Calculated properties

- RuIrNiCu (space group Pmm2), (110) surface, 6.5 Å film: PBE vacuum work function 5.05 eV
- PdSe2 (space group Pa-3), (010) surface, 12.5 Å film: PW91 vacuum work function 4.99 eV; vs lab value: PdSe2 (puckered pentagonal layered, Pbca): work function = 4.88 eV (film, 20 layers, Kelvin probe force microscopy)
- indium, thin (0001)-oriented layer, about 14 Å thick, with Bi for the outermost In: LDA vacuum work function 4.42 eV
- YCl (space group R-3m), sheet, 1 layer: r2SCAN+rVV10 vacuum work function 4.67 eV
- B33 NiZr, (001) surface, 10.2 Å film: PBEsol vacuum work function 3.34 eV
- Mg4AlSb (space group R-3m), (11-20) surface, 9.4 Å film: LDA vacuum work function 3.84 eV
- Ti2SeS (space group Imm2), (100) surface, 5.0 Å film: r2SCAN vacuum work function 3.91 eV
- D023 zirconium trialuminide (space group I4/mmm), (100) surface, 6.0 Å film: r2SCAN+D3(BJ) vacuum work function 4.37 eV; vs lab value: ZrAl3 (phase not stated): work function = 3.31 eV (1400 K, approximate)